First-principles data

InAlAsSb [R3m], [0001], [11-20] shear strain component = +2.25%
functional: DFT (PBEsol)
calculated VBM–CBM gap: 0.00 eV

S [P3121]
functional: HSE06@PBE
calculated VBM–CBM gap: 2.70 eV
experiment: S (Fddd): band gap 2.6 eV (300 K)

Pb2Si3 [Cm]
functional: DFT (r2SCAN)
calculated VBM–CBM gap: 0.00 eV

La5Si3 [I4/mcm]
functional: DFT (r2SCAN)
calculated VBM–CBM gap: 0.00 eV
experiment: band gap 0 eV (a metal, no gap)

PbZnSSe [P4/mmm]
functional: hybrid DFT (HSE06)
calculated VBM–CBM gap: 0.00 eV

GeSi5C5Sn [R3]
functional: HSE06@PBE
calculated VBM–CBM gap: 2.40 eV

SbAsN2, two-dimensional structure, in-plane strain: +1.5%, biaxial
functional: LAK
calculated VBM–CBM gap: 2.29 eV

Zn2GaIn3O8 [R-3m], +2.4% (0001) biaxial strain, out-of-plane dimension fixed
functional: HSE06@PBE
calculated VBM–CBM gap: 2.68 eV

CaTiO3 [P4mm], on the lattice of PbTiO3
functional: hybrid DFT (HSE06)
calculated VBM–CBM gap: 3.89 eV
experiment: unstrained CaTiO3 (perovskite): band gap 3.5 eV (approximate value)

ScCuS2 [P3m1], under an applied pressure of 1.5 GPa
functional: r²SCANh
calculated VBM–CBM gap: 1.75 eV
experiment: ScCuS2 (P3m1) at ambient pressure: band gap 1.8 eV (optical absorption)

TaW2MoS8 [Pmm2], [100], [001] shear strain component = +4.5%
functional: r²SCAN+D3(BJ)
calculated VBM–CBM gap: 0.00 eV

K5NaSe3 [P-62m]
functional: HSE03
calculated VBM–CBM gap: 1.76 eV